Computed values

Task: estimate the HSE06+D3 result for selenium monosulfide in P1 (at p = 1.5 GPa).
Answer: lattice parameter a 4.258 angstrom, cell parameter along the b axis 4.320 angstrom, cell parameter along the c axis 9.251 angstrom, ρ_calc 3.685 g/cc, average nearest-neighbor distance 2.149 angstrom and shortest Se–X distance (X in the first shell) 2.204 angstrom
Experiment gives SeS (phase not stated) at ambient pressure a density of 3.056 g/cm³ (273 K).

Q: What does DFT-HSE06 give for LN-type zinc metastannate ((11-20)-plane biaxial strain: +0.75%)?
A: The lattice parameter a is 5.295 angstrom, the cell parameter along the c axis is 14.15 angstrom, the ρ_calc is 6.777 g/cc, the average nearest-neighbor distance is 2.014 angstrom, the shortest O–X distance (X in the first shell) is 2.004 angstrom and the distance from oxygen to the furthest atom in its first coordination sphere is 2.354 angstrom.
When unstrained ZnSnO3 (R3c) is measured, a = 5.262, c = 14.003 Å (powder).

Task: estimate the HSE06+D3 result for C6H4N2O in P21/c.
Answer: lattice parameter a 7.996 angstrom, cell parameter along the b axis 5.903 angstrom, cell parameter along the c axis 11.48 angstrom, ρ_calc 1.473 g/cc, average nearest-neighbor distance 1.148 angstrom and angle between the a and c axes of the conventional cell 88.82 °
When it is measured, a = 7.874, b = 6.058, c = 11.628 Å (single crystal, 295 K, single-crystal X-ray diffraction, on the paper's own axes).

Task: estimate the HSE06+D3 result for C6H2F4O2 in P21/c (at p = 2 GPa).
Answer: lattice parameter a 6.376 angstrom, cell parameter along the b axis 4.534 angstrom, cell parameter along the c axis 9.795 angstrom, ρ_calc 2.239 g/cc, average nearest-neighbor distance 1.239 angstrom and shortest C–X distance (X in the first shell) 1.338 angstrom

Task: estimate the DFT-r2SCAN result for calcium ferrite-type Ti2NaO4.
Answer: lattice parameter a 9.253 angstrom, cell parameter along the b axis 2.948 angstrom, cell parameter along the c axis 10.74 angstrom, ρ_calc 4.142 g/cc, average nearest-neighbor distance 2.037 angstrom and shortest Ti–X distance (X any atom) 1.953 angstrom
When it is measured, a = 9.261, b = 2.956, c = 10.754 Å (diffraction, on the paper's own axes).

Task: estimate the DFT-r2SCAN result for Ti6O in P-31m (uniaxial strain ε = +2% along [0001]).
Answer: lattice parameter a 5.081 angstrom, cell parameter along the c axis 4.822 angstrom, ρ_calc 4.670 g/cc, average nearest-neighbor distance 2.097 angstrom, shortest Ti–X distance (X in the first shell) 2.097 angstrom and distance from titanium to the furthest atom in its first coordination sphere 2.097 angstrom
In experiments on unstrained Ti6O (P-31m), a = 5.13, c = 4.74 Å (diffraction).

Q: What does r2SCAN+rVV10 give for GePbC2 in P3m1 (at p = 2 GPa)?
A: The lattice parameter a is 3.269 angstrom, the cell parameter along the c axis is 25.80 angstrom, the ρ_calc is 8.454 g/cc, the average nearest-neighbor distance is 1.996 angstrom, the shortest C–X distance (X in the first shell) is 1.521 angstrom and the distance from carbon to the furthest atom in its first coordination sphere is 2.291 angstrom.

Task: estimate the HSE06+D3 result for argon in Fm-3m (at p = 4 GPa).
Answer: lattice parameter a 4.784 angstrom, ρ_calc 2.423 g/cc, average nearest-neighbor distance 3.383 angstrom and average nearest-neighbor distance at the 12-coordinate Ar site 3.383 angstrom
As measured, Ar (fcc, Fm-3m) at ambient pressure has a density of 1.771 g/cm³ (0 K).

Task: estimate the r2SCAN+D3(BJ) result for W3NbSSe7 in P3m1.
Answer: lattice parameter a 3.319 angstrom, cell parameter along the c axis 25.81 angstrom, ρ_calc 8.290 g/cc, average nearest-neighbor distance 2.526 angstrom, shortest Nb–X distance (X in the first shell) 2.568 angstrom and distance from niobium to the furthest atom in its first coordination sphere 2.568 angstrom

Q: What does DFT-PBEsol give for Gd2CN2O2 in P-3m1 (+0.8% biaxial strain in the (0001) plane)?
A: The lattice parameter a is 3.784 angstrom, the cell parameter along the c axis is 8.118 angstrom, the ρ_calc is 6.374 g/cc, the average nearest-neighbor distance is 1.826 angstrom, the shortest Gd–X distance (X in the first shell) is 2.269 angstrom and the distance from gadolinium to the furthest atom in its first coordination sphere is 2.582 angstrom.
Experiment gives unstrained Gd2CN2O2 (P-3m1) a = 3.781 Å (powder X-ray diffraction).

Q: What does r2SCAN+D3(BJ) give for C6H10O6 in C2 (at p = 6 GPa)?
A: The lattice parameter a is 14.19 angstrom, the cell parameter along the b axis is 3.866 angstrom, the cell parameter along the c axis is 6.434 angstrom, the ρ_calc is 1.868 g/cc and the average nearest-neighbor distance is 1.132 angstrom.

Task: estimate the DFT-HSE06 result for aluminum telluride in I41md (uniaxial strain ε = +1.2% along [110]).
Answer: lattice parameter a 7.747 angstrom, cell parameter along the c axis 11.97 angstrom, ρ_calc 4.039 g/cc, average nearest-neighbor distance 2.602 angstrom, shortest Al–X distance (X in the first shell) 2.578 angstrom and distance from aluminum to the furthest atom in its first coordination sphere 2.677 angstrom
When unstrained Al2Te3 (hexagonal) is measured, the density is 4.5 g/cm³ (298 K).

Q: What does DFT-r2SCAN give for PdPtSi2 in P21/m?
A: The lattice parameter a is 5.580 angstrom, the cell parameter along the b axis is 3.560 angstrom, the cell parameter along the c axis is 6.024 angstrom, the ρ_calc is 9.927 g/cc, the average nearest-neighbor distance is 2.427 angstrom and the angle between the a and c axes of the conventional cell is 90.19 °.

Q: What does r2SCAN+rVV10 give for Nb4WSe10 in R3m (+1.5% biaxial strain in the (0001) plane)?
A: The lattice parameter a is 3.483 angstrom, the cell parameter along the c axis is 95.70 angstrom, the ρ_calc is 6.666 g/cc, the average nearest-neighbor distance is 2.598 angstrom, the shortest W–X distance (X in the first shell) is 2.570 angstrom and the distance from tungsten to the furthest atom in its first coordination sphere is 2.572 angstrom.

Q: What does DFT-r2SCAN give for Ga2Zn3CdAg2S8 in P1 (uniaxial strain ε = +1.5% along [010])?
A: The lattice parameter a is 6.401 angstrom, the cell parameter along the b axis is 6.781 angstrom, the cell parameter along the c axis is 7.862 angstrom, the ρ_calc is 4.478 g/cc, the average nearest-neighbor distance is 2.339 angstrom and the shortest Cd–X distance (X in the first shell) is 2.519 angstrom.

Q: What does HSE06+D3 give for C16H8Br2N2O2 in P21/c?
A: The lattice parameter a is 13.74 angstrom, the cell parameter along the b axis is 4.526 angstrom, the cell parameter along the c axis is 11.88 angstrom, the ρ_calc is 2.013 g/cc, the average nearest-neighbor distance is 1.225 angstrom and the angle between the a and c axes of the conventional cell is 110.3 °.
In experiments on it, a = 13.794, b = 4.462, c = 11.963 Å (single crystal, 298 K, single-crystal X-ray diffraction, on the paper's own axes).

Q: What does DFT-r2SCAN give for Mo2V3 in R-3m (uniaxial strain ε = +3% along [11-20])?
A: The lattice parameter a is 4.260 angstrom, the cell parameter along the c axis is 13.37 angstrom, the ρ_calc is 8.036 g/cc, the average nearest-neighbor distance is 2.572 angstrom, the shortest V–X distance (X in the first shell) is 2.567 angstrom and the distance from vanadium to the furthest atom in its first coordination sphere is 3.072 angstrom.

Q: What does DFT-r2SCAN give for Cu5NiPt4 in P4/mmm ((001)-plane biaxial strain: +1%)?
A: The lattice parameter a is 2.776 angstrom, the cell parameter along the c axis is 16.93 angstrom, the ρ_calc is 14.72 g/cc, the average nearest-neighbor distance is 2.573 angstrom, the shortest Cu–X distance (X in the first shell) is 2.442 angstrom and the distance from copper to the furthest atom in its first coordination sphere is 2.904 angstrom.

Task: estimate the r2SCAN+D3(BJ) result for Ti3S4SeTe in P3m1 (at p = 2 GPa).
Answer: lattice parameter a 3.441 angstrom, cell parameter along the c axis 17.32 angstrom, ρ_calc 4.472 g/cc, average nearest-neighbor distance 2.470 angstrom, shortest S–X distance (X in the first shell) 2.417 angstrom and distance from sulfur to the furthest atom in its first coordination sphere 2.427 angstrom

Task: estimate the DFT-r2SCAN result for MgCdZn2O4 in R3m (-1% uniaxial strain along [0001]).
Answer: lattice parameter a 3.301 angstrom, cell parameter along the c axis 32.61 angstrom, ρ_calc 5.365 g/cc, average nearest-neighbor distance 1.982 angstrom, shortest Mg–X distance (X in the first shell) 1.954 angstrom and distance from magnesium to the furthest atom in its first coordination sphere 1.992 angstrom

Q: What does DFT-r2SCAN give for Hf5Ga2C3 in R-3m (+1.6% biaxial strain in the (10-10) plane)?
A: The lattice parameter a is 3.278 angstrom, the cell parameter along the c axis is 50.43 angstrom, the ρ_calc is 11.21 g/cc, the average nearest-neighbor distance is 2.395 angstrom, the shortest Hf–X distance (X in the first shell) is 2.220 angstrom and the distance from hafnium to the furthest atom in its first coordination sphere is 2.370 angstrom.

Task: estimate the DFT-r2SCAN result for SnAg2BeSe4 in I-42m ((001)-plane biaxial strain: -1%).
Answer: lattice parameter a 5.499 angstrom, cell parameter along the c axis 12.83 angstrom, ρ_calc 5.644 g/cc, average nearest-neighbor distance 2.394 angstrom, shortest Sn–X distance (X in the first shell) 2.568 angstrom and distance from tin to the furthest atom in its first coordination sphere 2.568 angstrom

Q: What does DFT-PBEsol give for strontium peroxide in Pnma?
A: The lattice parameter a is 8.183 angstrom, the cell parameter along the b axis is 4.868 angstrom, the cell parameter along the c axis is 5.155 angstrom, the ρ_calc is 3.869 g/cc, the average nearest-neighbor distance is 1.819 angstrom and the shortest O–X distance (X in the first shell) is 1.486 angstrom.
When SrO2 (tetragonal, I4/mmm) is measured, the density is 4.71 g/cm³ (X-ray density).

Task: estimate the DFT-PBEsol result for CuAg3Co3Rh in P-4m2.
Answer: lattice parameter a 3.830 angstrom, cell parameter along the c axis 7.265 angstrom, ρ_calc 10.39 g/cc and average nearest-neighbor distance 2.590 angstrom